Computed values

ScHf2Nb in Pmm2, -1% biaxial strain in the (001) plane | PBEsol | longest center-to-vertex distance in the Nb coordination polyhedron 3.167 Å | out-of-plane strain ε_⊥ for the (001) orientation 1.022 %
Cr in Im-3m | PBEsol | mean atomic volume 11.2 A^3/atom; vs measured: volume 11.99 Å³/atom (diffraction)
zinc-blende ZnS | GW (G0W0@PBE) | computed band gap 3.12 eV; vs measured: band gap 3.6 eV (β, 0 K)
Bi2Te in P-3m1, +1.5% biaxial strain parallel to (0001), zero out-of-plane strain | LDA | strain energy per atom 4.475 meV atom⁻¹ | average in-plane stress (tensile positive) 1.356 GPa
Ta2LiNaO6 in R3, uniaxial strain ε = -0.75% along [0001] | PBE | strain energy per atom 0.450 meV atom⁻¹ | uniaxial normal stress (compression negative) -1.434 GPa
In3Sc4N7 in R-3m, ordering with R-3m symmetry, 29% of pairs unlike | PBE | computed direct gap E_g,dir 1.615 eV
Hf2LaKO6 in Amm2 | MACE-MPA-0+D3(BJ) (machine-learned potential) | formation enthalpy -3.54 eV/atom
Ti2PdCoSi4 in Pm, at 3 GPa | PBEsol | mean atomic volume 13.4 A^3/atom
TiSnPb2O6 in P4/mmm | PBEsol (remark: doubtful) | m_e* 0.70 m0
WCs2Cl6 in Fm-3m, lattice parameters set to Rb2WCl6 values | PET-MAD-S 1.6 (machine-learned potential) | Hill shear modulus 9.00 GPa | VRH-averaged elastic modulus E 23.86 GPa | C11 28.69 GPa | C12 19.79 GPa | C44 14.37 GPa | Poisson's ratio (Voigt–Reuss–Hill average) 0.325
Sn2ZnCuO6 in R3 | MACE-MPA-0 (machine-learned potential) | C11 241.4 GPa | C12 153.0 GPa | C13 95.54 GPa | C33 202.6 GPa | C44 -1.94 GPa
SnSi2O6 in C222 | PBEsol (remark: doubtful) | harmonic average of the effective mass of holes over crystal directions 2.030 m0